Simulation summary

Task: estimate the HSE06+D3 result for chalcopyrite AgGaTe₂.
Answer: calculated electronic band gap 1.39 eV
In experiments on it, the band gap is 1.32 eV (chalcopyrite, 298 K, direct).

Q: What does r²SCANh give for monoclinic Tl₂Cu₂ZrTe₄ (No. 12)?
A: The volume is 28.2 A^3/atom.

Task: estimate the r²SCAN result for Pd5Al2 (Ibam).
Answer: plasma frequency anisotropy ωp,mid/ωp,max along the principal axes 0.99, fraction of incident solar radiation absorbed by a flat surface 36 %, visible light transmittance of a film 10 nm thick 27 %, localized surface plasmon resonance quality factor −ε1/ε2 at 633 nm 0.29, spectral reflectance at 633 nm 57 % and 633 nm reflectivity contrast between light polarizations 12 points

Task: estimate the HSE result for rhombohedral Mn₂CrSbO₆ (No. 146) (temperature: 300).
Answer: fractional four-phonon scattering rate Γ4/Γ_tot of heat-carrying phonons at room temperature from the HSE06 Boltzmann transport equation (BTE) 8.1 % and phonon mean free path at which the normalized cumulative κL reaches 0.5 (BTE with HSE06, T = 300 K) 64.6 nm

Q: What does HSE give for monoclinic SiSeS (No. 14)?
A: The calculated lowest direct bandgap is 3.77 eV.

Task: estimate the Boltzmann equation in r²SCAN+U, with K's mass set to 6.9 result for hexagonal KCrO₂ (No. 194) (temperature: 300, mass of: K, mass: 6.9) (remark: without scattering by spins).
Answer: κl,avg (300 K, BTE, r2SCAN+U, mass of one element modified) 30.12 W/m·K, phonon thermal conductivity κph in the best heat-conducting direction at room temperature with the mass of one atomic species altered (Boltzmann transport, r2SCAN with a Hubbard U correction) 40.15 W/m·K, lowest directional κL at room temperature (r2SCAN+U, phonon BTE, one element's mass altered) 10.06 W/m·K, κL,max/κL,min at room temperature with the mass of one element modified (r²SCAN+U, BTE) 3.99, isotopically pure κ_lat at room temperature (orientational average, phonon BTE, r²SCAN+U, mass substitution on one element) 30.95 W/m·K and lattice thermal conductivity along the a axis at room temperature from the Boltzmann transport equation using r²SCAN+U, with the mass of one element altered 40.15 W/m·K

Q: What does r²SCAN+rVV10 give for rhombohedral MgSn₂As₂ (No. 166)?
A: The calculated electronic band gap is 0.00 eV.

Q: What does a calculation of effective masses (r²SCAN on HSE06's structure, without spin-orbit coupling) give for trigonal Ca₄Ta₂O₉ (No. 165)?
A: The electron density-of-states effective mass is 9.96 m_e, the hole density-of-states effective mass is 16.39 m_e, the direction-averaged hole mass is 26.81 m_e, the minimum interband spacing to the next-higher band over near-edge electron states is 0.00 eV, the minimum directional electron effective mass is 3.62 m_e and the largest principal value of the conduction-band effective mass tensor is 7.15 m_e.

Q: What does r²SCAN+rVV10 give for orthorhombic NaP (No. 19)?
A: The formation enthalpy is -0.51 eV/atom.

Q: What does r²SCAN give for tetragonal Zn₂SnGeAs₄ (No. 82)?
A: The total magnetic moment per atom is 0.00 Bohr magnetons per atom.

Q: What does r²SCAN give for orthorhombic Ta₃Ru₄Cu (No. 47)?
A: The formation enthalpy is -0.35 eV/atom.

Task: estimate the Boltzmann equation in r²SCAN+U, with Ge's mass set to 300 result for Ni2GeO4 (Fd-3m) (temperature: 300, grain: 50, mass of: Ge, mass: 300.0) (remark: without scattering by spins).
Answer: κl,avg (300 K, BTE, r2SCAN+U, mass of one element modified) 30.73 W/m·K, phonon thermal conductivity κph in the best heat-conducting direction at room temperature with the mass of one atomic species altered (Boltzmann transport, r2SCAN with a Hubbard U correction) 30.73 W/m·K, lowest directional κL at room temperature (r2SCAN+U, phonon BTE, one element's mass altered) 30.73 W/m·K, κL,max/κL,min at room temperature with the mass of one element modified (r²SCAN+U, BTE) 1.00, isotopically pure κ_lat at room temperature (orientational average, phonon BTE, r²SCAN+U, mass substitution on one element) 33.84 W/m·K and lattice thermal conductivity along the a axis at room temperature from the Boltzmann transport equation using r²SCAN+U, with the mass of one element altered 30.73 W/m·K

Q: What does r²SCANh give for orthorhombic Sr₂Ta₂O₇ (No. 63)?
A: The volume is 13.9 A^3/atom.
Experimentally, Sr2Ta2O7 (Cmc21) has a volume of 13.84 Å³/atom (diffraction).

Q: What does Boltzmann equation in r²SCAN+rVV10 give for tetragonal Ba₄Bi₂O (No. 107)?
A: The off-diagonal share of the phonon thermal conductivity at room temperature (r2SCAN including dispersion interactions) is 7.30 %, the ratio of maximum to minimum directional lattice thermal conductivity at room temperature from the Boltzmann transport equation with the r2SCAN functional is 2.04, the worst-direction phonon thermal conductivity kph at room temperature (Boltzmann transport, r2SCAN) is 0.79 W/m·K, the mean relative phonon linewidth at room temperature (dispersion-corrected r2SCAN) is 3.4 % and the mean κ_lat at room temperature obtained by solving the phonon Boltzmann equation with r2SCAN force constants is 1.33 W/m·K.

Task: estimate the r²SCAN, Reuss's bound at 300 K result for V2AlC MAX phase (P63/mmc).
Answer: bulk modulus (Reuss bound) at room temperature calculated with r²SCAN 178.4 GPa
In experiments on it, the bulk modulus is 152 GPa (sound velocities).

Task: estimate the r²SCAN result for hexagonal Sc₆FeTe₂ (No. 189) (spin-unpolarized).
Answer: ρ 4.95 g/cc, E_coh 4.32 eV/atom and electronic DOS g(EF) 0.97 per eV per atom

Task: estimate the derived from AMSET without the carriers' screening of phonons (r²SCAN's bands fitted to HSE06's, with spin-orbit coupling), and from the phonons' Boltzmann equation (r²SCAN+rVV10) result for AgCuCdSiTe4 (I-4).
Answer: maximum p-type thermoelectric figure of merit at 600 K (κL scaled from 300 K) 0.83

Q: What does r²SCAN+rVV10, with independent particles give for LiSb4Se7 (P-3m1) (gap: HSE06)?
A: The thickness giving an optical density (OD) of 3 at a wavelength of 193 nm is 63 nm, the film n at 193 nm is 0.84 and the extinction coefficient k of the film at 193 nm is 1.83.

Q: What does Boltzmann equation in r²SCAN+rVV10 give for chalcopyrite ZnSiAs₂ (No. 122)?
A: The fraction of the phonon thermal conductivity carried by interband tunneling at room temperature (r2SCAN BTE) is 0.71 %, the ratio of maximum to minimum directional lattice thermal conductivity at room temperature from the Boltzmann transport equation with the r2SCAN functional is 1.10, the worst-direction phonon thermal conductivity kph at room temperature (Boltzmann transport, r2SCAN) is 21.30 W/m·K, the average relative linewidth ⟨Γ/ω⟩ at room temperature from the r2SCAN phonon Boltzmann equation is 0.44 % and the mean κ_lat at room temperature obtained by solving the phonon Boltzmann equation with r2SCAN force constants is 22.78 W/m·K.
Measurements on it find a thermal conductivity of 0.14 W/(cm K) (300 K).

Q: What does optB86b-vdW give for orthorhombic Si₂S (No. 63)?
A: The volume is 21.3 A^3/atom.

Q: What does HSE give for tetragonal Ag₂BeGeSe₄ (No. 82)?
A: The calculated electronic band gap is 1.69 eV.

Task: estimate the r²SCAN result for α-Ti(10-13) surface (No. 194).
Answer: surface energy σ 2.20 J m⁻²
In experiments on Ti (P63/mmc), the mean surface energy is 1.7 J/m².

Task: estimate the DD-r²SCANH with spin-orbit coupling result for orthorhombic MgSnAsP (No. 24).
Answer: calculated electronic band gap 1.83 eV

Q: What does r²SCAN give for orthorhombic ZnBeO₂ (No. 33)?
A: The elastic shear modulus is 88 GPa and the elastic modulus (E) is 228 GPa.

Q: What does r²SCAN give for monoclinic ScZr₄Te₈ (No. 12)?
A: The elastic shear modulus is 28 GPa and the elastic modulus (E) is 69 GPa.

Task: estimate the r²SCAN+rVV10 result for rhombohedral Sc₃S₂ (No. 166).
Answer: volume 19.4 A^3/atom

Q: What does derived from AMSET without the carriers' screening of phonons (r²SCAN's bands fitted to HSE06's, with spin-orbit coupling), and from the phonons' Boltzmann equation (r²SCAN+rVV10) give for CuPt-ordered Ga₂AsP (No. 160)?
A: The maximum p-type thermoelectric figure of merit at 600 K (κL scaled from 300 K) is 0.081.

Task: estimate the HSE result for rock-salt SrO (Fm-3m).
Answer: lattice thermal conductivity κa at room temperature (Boltzmann transport, HSE06 hybrid functional) 11.68 W/m·K, HSE06 phonon thermal conductivity in the b direction at room temperature from Boltzmann transport theory 11.68 W/m·K, HSE06 κph(300 K) along the crystallographic c axis from the Peierls–Boltzmann equation 11.68 W/m·K, phonon mean free path at which the normalized cumulative κL reaches 0.5 (BTE with HSE06, T = 300 K) 70.4 nm, average lattice thermal conductivity without isotope scattering at room temperature from the Boltzmann transport equation using HSE06 11.72 W/m·K and fractional four-phonon scattering rate Γ4/Γ_tot of heat-carrying phonons at room temperature from the HSE06 Boltzmann transport equation (BTE) 12.2 %
Measurements on it find a thermal conductivity of 11 W/(m K) (rocksalt, 270 K) and a thermal conductivity of 10 W/(m K) (ceramic, 298 K).

Task: estimate the HSE result for tetragonal rutile SnO₂.
Answer: total magnetic moment per atom 0.00 Bohr magnetons per atom

Task: estimate the r²SCAN result for LaRhTeO6 (P-31c) (temperature: 600, carriers: electrons, doping: 19).
Answer: thermoelectric power factor (PF) anisotropy ratio, best/worst axis, with electron doping optimised for the best axis (AMSET, T = 600 K) 4.1, maximum figure of merit zT under electron doping at 600 K using an assumed lattice thermal conductivity 0.11, deformation potential Ξ of the conduction band 4.3 eV and ε∞ used in AMSET 4.6

Task: estimate the r²SCAN result for Fe7Al3 (C2/m).
Answer: largest site-resolved magnetic moment 2.69 μ_B, magnetic polarization J 1.62 T, absolute spin polarisation at the Fermi level 11 % and energy change from FM to the most stable non-FM ordering 55 meV per magnetic atom

Q: What does HSE give for In2TeS4 (C2/m) (carriers: both)?
A: The me* (HSE06, lightest direction) is 0.14 m_e, the HSE06 electron effective mass along the heaviest direction is 0.58 m_e, the assured DOS mass md* for electrons from HSE06 is 0.28 m_e, the n-type Fermi surface complexity factor Nv*K* from HSE06 is 1.2, the assured HSE06 conduction-band complexity factor is 1.2 and the minimum same-k energy spacing from the lowest conduction band to the next near the conduction band minimum in HSE06 is 1.2 eV.